Computed values

crystal	space group	measured	method	result
Mn$_2$IrGe	I-4m2, tetragonal	-	r2SCAN	D$_{calc}$ 11.13 g/cm3; E$_{hull}$ (compound itself excluded from the hull) 23 meV per atom; atomisation energy per atom 4.71 eV per atom; DOS at E$_F$ 0.43 per eV per atom
potassium hafnium fluoride	Cmcm, orthorhombic	K2HfF6 (C2/c): density = 4.76 g/cm³	r2SCAN	D$_{calc}$ 4.80 g/cm3; E$_{hull}$ (compound itself excluded from the hull) -16 meV per atom; atomisation energy per atom 5.19 eV per atom
CsHfF$_5$	P4/mmm, tetragonal	-	HSE06	calculated energy gap 8.71 eV
sodium ferrite	I-42d, tetragonal	NaFeO2 (Pna21): volume = 13.60 Å³/atom (diffraction)	r2SCAN	volume 13.3 Å³ per atom
Na$_5$AuAs$_2$	P6$_3$/mmc, hexagonal	-	r2SCAN	D$_{calc}$ 3.86 g/cm3; E$_{hull}$ (compound itself excluded from the hull) 2 meV per atom; atomisation energy per atom 2.39 eV per atom
MnWCl$_5$	C2/m, monoclinic	-	r²SCAN+U+rVV10	maximum magnetic moment on an individual atom 4.41 μ_B; μ$_{0M}$ 0.00 T
CrB$_2$O$_3$F$_2$	Cm, monoclinic	-	r²SCAN+rVV10	E$_f$ -2.63 eV per atom
LiBO2	I-42d	-	r2SCAN	r2SCAN high-frequency relative permittivity 2.81